DFT results

In experiments on Co (Fm-3m), the volume is 11.13 Å³/atom (291 K, diffraction). Within SevenNet-l3i5 (machine-learned potential), Co in Fm-3m is found to have a cell volume per atom of 10.9 Å^3/atom.

LiHTa2O6 in R3, #146 (at 20 GPa) was studied in DFT (PBE), where its a equals 4.741 Å, its lattice parameter c equals 13.80 Å, its ρ equals 8.638 g/cc, its avg. NN distance rNN equals 1.700 Å, its minimum distance from H to its nearest neighbors equals 1.473 Å and its distance from hydrogen to the furthest atom in its first coordination sphere equals 1.473 Å.

Within r²SCAN+rVV10+SOC, a nanosheet of ZrSnSe3Te is found to have a density of electronic states g(E) within roughly 0.2 eV on either side of the Fermi level of 0.167 states/eV per atom.

ScVMo2 in P2/m, #10 (+3% biaxial strain in the (010) plane, other dimensions held) was studied in PET-MAD-S 1.6 (machine-learned potential), where its softest optical mode frequency at q = 0 (negative if unstable) equals 121.9 cm^-1.

Within r2SCAN meta-GGA, a nanosheet of NbWSe4 (+1% biaxial strain in its plane) is found to have a theoretical band gap of 0.00 eV.

Within r2SCAN meta-GGA, B2 TaMo is found to have a density of electronic states g(E) within roughly 0.2 eV on either side of the Fermi level of 0.645 states/eV per atom and an average vF of 7.433 10⁵ m/s.

Within PET-OMat-S (machine-learned potential), TiNbRu4PtAl3 in Amm2, #38 is found to have a formation enthalpy of -0.69 eV atom⁻¹.

Experimentally, MnWO4 (P2/c) has a = 4.83, b = 5.76, c = 4.998 Å (300 K, neutron powder diffraction, on the paper's own axes). Experimentally, MnWO4 (huebnerite, P2/c) has a density of 7 g/cm³. Within DFT (PBEsol), MnWO4 in P2/c (spins alternating (001) planes) is found to have an a of 4.715 Å, a b of 5.694 Å, a lattice parameter c of 4.978 Å, a ρ of 7.524 g/cc and an avg. NN distance rNN of 1.899 Å.

Si-II was studied in SCAN, where its density of electronic states g(E) within roughly 0.2 eV on either side of the Fermi level equals 0.333 states/eV per atom and its average vF equals 13.20 10⁵ m/s.

Fe8Co5Pd3 in Cmm2, #35 (-3% biaxial strain in the (001) plane) was studied in EAM (force field) (remark: doubtful: it relaxed to a cell whose proportions differ from the given one's by over 8%), where its strain energy equals 25.38 meV/atom and its half-trace of the in-plane stress tensor (compression negative) equals -12.15 GPa.

In the lab, TiO2 (P42/mnm) shows a static permittivity of 100 (rutile, ceramic). rutile TiO2 in P42/mnm was studied in DFT-LDA (remark: doubtful), where its static k value equals 179.1.

Within DFT-LDA, HfZrN2 in P-6m2, #187 (+0.8% biaxial strain in the (0001) plane) (remark: doubtful) is found to have an average vF of 4.620 10⁵ m/s.

Within r2SCAN meta-GGA, BaAlGe in P-6m2, #187 (+1.5% biaxial strain in the (0001) plane) is found to have a density of electronic states g(E) within roughly 0.2 eV on either side of the Fermi level of 0.485 states/eV per atom, an average vF of 4.913 10⁵ m/s, a strain energy of 4.507 meV/atom and a half-trace of the in-plane stress tensor (compression negative) of 1.751 GPa.

Ga3NAs2 in P3m1, #156 was studied in MACE-MPA-0 (machine-learned potential), where its cell volume per atom equals 19.5 Å^3/atom.

t-Te was studied in r²SCAN+D3(BJ), where its softest optical mode frequency at q = 0 (negative if unstable) equals 88.26 cm^-1.

TaW in Cmmm, #65 (-3.6% biaxial strain in the (100) plane) was studied in DFT (PBEsol), where its a equals 3.329 Å, its b equals 4.408 Å, its lattice parameter c equals 4.346 Å, its ρ equals 19.00 g/cc, its avg. NN distance rNN equals 2.737 Å and its minimum distance from Ta to its nearest neighbors equals 2.737 Å.

AgZr2 in I4/mmm, #139 was studied in MACE-MPA-0 (machine-learned potential), where its relative energy vs. the Cmmm polymorph equals -130.4 meV/atom.

Within DFT (PBE), GaScBN3 in P3m1, #156 is found to have a ρ of 4.318 g/cc, an avg. NN distance rNN of 1.791 Å, an a of 3.111 Å, a lattice parameter c of 7.685 Å and an average distance from the Sc site to its 4 nearest neighbors of 2.037 Å.

CoTi2P2Cl2 in Cm was studied in PET-OMat-S (machine-learned potential), where its bulk modulus B equals 35 GPa.

Within DFT (PBE), PbSrNb2O6 in P4/mmm, #123 is found to have a ρ of 7.088 g/cc, an avg. NN distance rNN of 2.198 Å, an a of 4.073 Å, a lattice parameter c of 8.143 Å and an average distance from the Nb site to its 6 nearest neighbors of 2.036 Å.

Within LAK, Au2PTe3I2 in Pm, #6 (+2% biaxial strain in the (001) plane) is found to have a density of electronic states g(E) within roughly 0.2 eV on either side of the Fermi level of 0.315 states/eV per atom.

Within DFT (PBE), RhNiCu in I4mm (-1% biaxial strain in the (001) plane) (remark: doubtful) is found to have a lattice strain Δd/d0 of the (001) planes of 1.554 %.

B2 RhAl was studied in DFT (PBEsol), where its density of electronic states g(E) within roughly 0.2 eV on either side of the Fermi level equals 0.250 states/eV per atom, its average vF equals 5.612 10⁵ m/s, its arithmetic mean of the Voigt and Reuss shear moduli equals 97.64 GPa, its Young's modulus E in the Hill approximation equals 253.5 GPa, its elastic tensor component C11 equals 304.7 GPa and its elastic tensor component C12 equals 161.6 GPa.

Within PBE+D3(BJ), gray As (at 2 GPa, started as C2/m) is found to have a ΔH relative to Cmce of -56.77 meV/atom.